First-principles data

At the PBEsol level, triclinic Br2CsI4In2Y in #1 ([001] axis strained uniaxially by -1%) shows a longest distance from In to its first shell of neighbours of 3.465 Å and a mean transverse strain of 0.321 %.

According to PET-MAD-S 1.6 (machine-learned potential), rhombohedral AlBaCu2 in #166 (+2.25% uniaxial deformation along [0001], cell otherwise fixed) has an energy relative to the unstrained cell of 2.695 meV/atom and a uniaxial stress, positive in tension of 1.686 GPa.

According to r2SCAN, tetragonal AgMgPt4Sb in #123 has a density of states within about 0.2 eV of the Fermi level of 0.259 states/eV per atom.

At the PBEsol level, rhombohedral AlAuLaPt in #160 shows a resistivity times mean free path, ρλ (mean over directions) of 12.94 10⁻¹⁶ Ω m², a resistivity times mean free path, ρλ (in the basal plane) of 10.76 10⁻¹⁶ Ω m², a resistivity times mean free path, ρλ (along c) of 21.72 10⁻¹⁶ Ω m², a Poisson's ratio (Hill average) of 0.374, a longitudinal speed of sound in a polycrystal of 3.559 km/s and a transverse speed of sound in a polycrystal of 1.594 km/s.

According to rVV10, Li2OsCl6 in R-3 has an energy of formation of -1.26 eV per atom.

According to PET-MAD-S 1.6 (machine-learned potential), cubic FeSi in #221 (biaxial ε_∥ = +2%, (111) plane) has a lowest optical phonon at the zone centre (negative if imaginary) of 300.1 cm⁻¹.

At the rMS-RPBEl level, cubic LuNi4Sn in #216 shows a volume of 13.9 Å³ per atom. As measured, it has a volume of 14.18 Å³/atom (diffraction).

According to r2SCAN, Mg2Si2GeO8 in C2 has a density of 4.150 g/cm³, a mean distance to the nearest neighbour of 1.816 Å, a lattice constant a of 10.08 Å, a lattice constant b of 5.573 Å, a lattice constant c of 4.624 Å and a β of the conventional cell of 109.7 °.

At the PET-OMat-S (machine-learned potential) level, tetragonal AgAl2CaGa in #107 shows an energy of formation of -0.35 eV per atom.

According to HSE06, cubic GaLiPtZr in #216 has a computed smallest direct gap of 2.374 eV.

According to r2SCAN, perovskite KO3Ta ([111] axis strained uniaxially by +1%) has a lowest optical phonon at the zone centre (negative if imaginary) of -58.59 cm⁻¹.

At the PBEsol level, monoclinic ClN2Sr2 in #15 (under biaxial strain of -3% in the (001) plane, other dimensions fixed) shows a lowest optical phonon at the zone centre (negative if imaginary) of 91.80 cm⁻¹.

At the WC level, LiIrSe2 in R-3m (-3% biaxial strain in the (11-20) plane) shows an energy relative to the unstrained cell of 12.69 meV/atom and a mean in-plane stress, positive in tension of -3.742 GPa.

According to r2SCAN, anatase (O2Ti) ([001] axis strained uniaxially by -0.8%) (remark: doubtful: two programs disagree under PBEsol) has a mean lattice thermal conductivity at 300 K of 10.34 W/(m K), a lattice thermal conductivity across the c axis at 300 K of 11.89 W/(m K) and a mean lattice thermal conductivity at 300 K with a single isotope of each element of 10.38 W/(m K). Experiment gives O2Ti (I41/amd) a thermal conductivity of 13.9 W/(m K) (film, 345 nm, in the basal plane, 295 K, beam-offset time-domain thermoreflectance). Experiment gives O2Ti (anatase, I41/amd) a thermal conductivity of 5.7 W/(m K) (300 nm polycrystalline sputtered film, through-thickness, electrical conductivity below 3 S/m, pulsed light heating thermoreflectance).

According to vdW-DF-cx, InGa3AsSb3 in Cm (at 1.5 GPa) has a density of states within about 0.2 eV of the Fermi level of 0.396 states/eV per atom.

According to PBEsol, RhPt2Zn in Cmmm has a transverse speed of sound in a polycrystal of 2.538 km/s and an elastic Debye temperature of 349.7 K.